Within r²SCAN, Al4CO4 (space group #36) (uniaxial [001] strain of +1.5%) is found to have an E(ε) − E(0) of 1.442 meV atom⁻¹ and a uniaxial stress σ (positive in tension) of 2.519 GPa. Sc3HfAl2C2 (space group #156) was studied in r²SCAN, where its volume equals 17.3 Å^3/atom. Within HSE06, YAl2Si2 (space group C2/m) (remark: doubtful: it includes the strain energy of another functional's geometry) is found to have an enthalpy of formation of -0.30 eV atom⁻¹. Within MACE-MPA-0 (machine-learned potential), MoNiAl2 (space group #225) (+3% biaxial strain parallel to (001)) is found to have a lowest optical phonon frequency at Γ (imaginary shown as negative) of 133.6 cm⁻¹. Mg3In (space group #194) was studied in HSE06, where its theoretical Eg equals 0.00 eV. In the lab, Mg3In (AuCu3 type, Pm-3m) shows a band gap of 0 eV (a metal, no gap). Within HSE06, CaPd2SiAs (space group #107) is found to have an enthalpy of formation of -0.92 eV atom⁻¹. Within B1WC, ScNaTe2 (space group #160) (lattice fixed to that of ScAgTe2) is found to have a theoretical Eg of 1.88 eV. Measurements on unstrained ScNaTe2 (R-3m) find a band gap of 1.2 eV (powder, optical absorption). Within PBEsol, BaPdTe2 (space group #119) is found to have an elastic stiffness c13 of 43.52 GPa, an elastic stiffness c33 of 77.45 GPa, an elastic stiffness c44 of 20.79 GPa, a Drude plasma energy ħω_p averaged over directions of 2.927 eV, an ωp (basal plane) of 3.033 eV and an intraband plasma frequency ωp (E ∥ c) of 2.703 eV.